Calculated properties

Compound & Symmetry & Method & Shear elastic modulus [GPa] & Young's modulus (Y) [GPa] & Poisson coefficient & Density ρ [g/cm3] & K [GPa] & Universal anisotropy index A^U & experiment \\
\hline
hexagonal SrCa$_{4}$InAl$_{5}$ & #187 & r²SCAN & 24.3 & 61.1 & 0.26 & 2.85 & 41.7 & 0.26 & - \\
orthorhombic BeSeO$_{3}$·H$_{2}$O & #19 & r²SCAN & 25.6 & 58.8 & 0.15 & 3.11 & 25.1 & 2.1 & - \\
TaW3 & Fm-3m & r²SCAN & 125 & 329 & 0.31 & 18.6 & 292 & 0.10 & - \\
orthorhombic BaGa$_{2}$AlSi & #44 & r²SCAN & 40.5 & 98.7 & 0.22 & 5.01 & 58.8 & 0.61 & - \\
tetragonal MgPd$_{6}$Sn & #123 & r²SCAN & 42.3 & 116 & 0.38 & 10.4 & 155 & 2.7 & - \\
tetragonal Y$_{2}$ScAgN & #123 & r²SCAN & 61.3 & 151 & 0.23 & 5.61 & 93.8 & 0.08 & - \\
orthorhombic LaIn$_{5}$ & #71 & r²SCAN & 22.8 & 59.5 & 0.31 & 7.38 & 50.8 & 0.53 & - \\
orthorhombic SnS & #38 & r2SCAN+rVV10 & 17.7 & 43.4 & 0.22 & 4.88 & 23.5 & 1.5 & SnS (Pnma): shear modulus 23.1 GPa (at room temperature, from the speeds of sound, on a sintered polycrystal), Young's modulus 39.6 GPa (ultrasonic pulse echo), Poisson's ratio 0.251 (polycrystal, 97% dense, ultrasonic longitudinal and transverse speeds); SnS (gamma): bulk modulus 86 GPa; SnS (herzenbergite, Pnma): density 5.197 g/cm³ (calculated from cell, X-ray) \\
tetragonal Sc$_{5}$InGa$_{2}$ & #140 & r²SCAN & 49.5 & 121 & 0.22 & 4.54 & 72.0 & 0.60 & - \\
tetragonal CaMg$_{9}$Zn$_{2}$ & #141 & r²SCAN & 29.6 & 71.3 & 0.21 & 2.39 & 40.5 & 0.02 & - \\
hexagonal Ca$_{2}$AgAl$_{3}$ & #194 & r²SCAN & 47.7 & 114 & 0.20 & 3.54 & 63.0 & 0.03 & - \\
orthorhombic CuGaTeSe & #24 & r2SCAN+rVV10 & 29.5 & 76.7 & 0.30 & 5.84 & 64.1 & 0.76 & - \\